Calculated properties

compound  space group  system  experiment  method  remark  calculated Eg [eV]
Cd6Se5Te  Cm, monoclinic  (010) in-plane biaxial strain of +2.25%  -  PBE0@PBE  -  1.5
HInO2  Pmn21  -  optical gap = 3.7 eV (at an unstated temperature, by diffuse reflectance, on a powder)  rSCAN  -  2.8
SnSi4Ge5  R3m  -1.6% uniaxial strain along [0001]  -  GFN1-xTB (tight binding)  doubtful: the gap is so narrow that the bands may be crossed or inverted  0.1
GeBi2Sb2Te7  P3m1, trigonal  -  -  hybrid DFT (HSE06)  doubtful: the step to a band edge, which was taken from another method's bands, may not hold here  0.5
AgAu3Cu2Sn2  Pm, monoclinic  ε_biax = +3% in the (001) plane, all other strains zero  -  DFT-PBE  -  0.0
KNaH2  P4/mmm, tetragonal  -  -  HSE06@PBE  -  3.5
ZrNiSn half-Heusler  -  (001) in-plane biaxial strain of +1%  unstrained ZrNiSn (half-Heusler, F-43m): band gap = 0.45 eV (single crystal, optical reflectivity with Kramers-Kronig analysis)  GW (G0W0 from PBE)  -  1.0
InH2F  P4/mmm  +0.75% uniaxial strain along [001]  -  DFT (LDA)  -  0.0
MgCd3O4  P3m1, trigonal  +1% uniaxial deformation along [0001], cell otherwise fixed  -  HSE06@PBE  -  1.4
Ti2GaAl  P4/mmm, tetragonal  -  -  DFT-PBE  -  0.0
Rb2SrPbBr6  P21/c, monoclinic  -  -  PBE+D3(BJ)  -  2.7
CdZn3S4  P3m1, trigonal  -  Cd0.25Zn0.75S (alloy, P63mc): band gap = 3.2 eV (film, optical absorption)  DFT (r2SCAN)  -  2.1